Calculated properties

orthorhombic ordered Zn0.25Hg0.75Te (Amm2) | HISS | calculated smallest direct gap 0.819 eV
monoclinic BiSb3S4Te2 (Cm), +1% strain applied along the [010] axis | MS0 | calculated smallest direct gap 0.704 eV
tetragonal MgCdSi2P4 (I-4), biaxially strained by -1.2% in the (001) plane | WC | calculated smallest direct gap 1.479 eV
half-Heusler TiIrSb, uniaxial [110] strain of +2.4%, laterally clamped | HSE06 | calculated smallest direct gap 2.397 eV [experiment: unstrained TiIrSb (F-43m): smallest direct gap = 2.4 eV (powder, diffuse reflectance)]